HfZrTiS6 (P312) (on the lattice of HfZrTiSe6) was studied in LDA, where its theoretical E_gap equals 0.56 eV. rhombohedral LaAlO3 (R-3c) (+1.5% shear strain between [1-100] and [11-20]) was studied in r2SCAN0, where its theoretical E_gap equals 6.20 eV. When unstrained LaAlO3 (perovskite, R-3c) is measured, the band gap is 5.6 eV. Within TPSSh, alpha-germanium(II) telluride (R3m) (+3% strain along the [11-20] axis, no transverse cell relaxation) is found to have a theoretical E_gap of 0.73 eV. When unstrained GeTe (R3m) is measured, the optical gap is 0.5 eV. Within LDA+SOC, TiHfS2Se2 (P-3m1) (at a pressure of 6 GPa) is found to have a theoretical E_gap of 0.00 eV. Ga3AlPAs3 (Pmm2) ((001) biaxial strain, ε = +1.5%) was studied in DD-r2SCANH, where its theoretical E_gap equals 1.77 eV. KNbF6 (potassium hexafluoroniobate(V)) (Fm-3m) was studied in evGW0@PBEsol, where its theoretical E_gap equals 11.74 eV. Within HSE06, MgBeGe2P4 (I-4) (cell parameters taken from MgBeSn2P4) is found to have a theoretical E_gap of 1.66 eV. Nb2CrZn (P4/mmm) was studied in r2SCAN, where its theoretical E_gap equals 0.00 eV. VRh (Cmmm) ((100) biaxial strain, ε∥ = +4.5%, ε⊥ = 0) was studied in HISS, where its theoretical E_gap equals 0.00 eV. ordered Mg0.25Zn0.75S (P-43m) ((001) biaxial strain, ε∥ = -4.5%, ε⊥ = 0) was studied in LDA, where its theoretical E_gap equals 2.70 eV. In experiments on Mg0.25Zn0.75S (alloy, P63mc), the band gap is 3.95 eV (film, 300 K, optical transmission). CaLiAl (P-62m) was studied in HSE06, where its theoretical E_gap equals 0.00 eV. Si2CGe (I-42d) ((001) biaxial strain, ε = -2.25%) was studied in r2SCAN0, where its theoretical E_gap equals 2.05 eV. Within PBEsol, In3RhGa2 (Immm) is found to have a theoretical E_gap of 0.00 eV. Au2Cu (I4/mcm) was studied in HSEsol, where its theoretical E_gap equals 0.00 eV. Ge5SSe3Te (R3m) (+1% biaxial strain in the (0001) plane, other dimensions held) was studied in HSE06, where its theoretical E_gap equals 0.63 eV. RhAlI6 (C2) was studied in LDA, where its theoretical E_gap equals 1.18 eV. Within HSE06, CdPtSn2O6 (Cmmm) (+1.5% uniaxial strain along [001]) (remark: doubtful) is found to have a theoretical E_gap of 0.28 eV. Within B3PW91, ordered Cs0.75Rb0.25Au (Pm-3m) is found to have a theoretical E_gap of 2.89 eV. Within HISS, LiMg3Ge8 (R-3m) is found to have a theoretical E_gap of 0.00 eV. MgVAsO2F8 (Cm) (cell parameters taken from MgNbVO2F8) was studied in vdW-DF, where its theoretical E_gap equals 2.03 eV. L12 TiIr3 (Pm-3m) (+2% biaxial strain in the (001) plane) was studied in HSE06, where its theoretical E_gap equals 0.00 eV. W7Ge (Pm-3) (on the lattice of V7Ge) was studied in HSE06, where its theoretical E_gap equals 0.00 eV. Within evGW0@r2SCAN, Ba2LaTaO6 (C2/m) ((001) biaxial strain, ε∥ = -3%, ε⊥ = 0) is found to have a theoretical E_gap of 5.39 eV. Within r2SCAN, Zn3SnS4 (I-42m) is found to have a theoretical E_gap of 1.27 eV.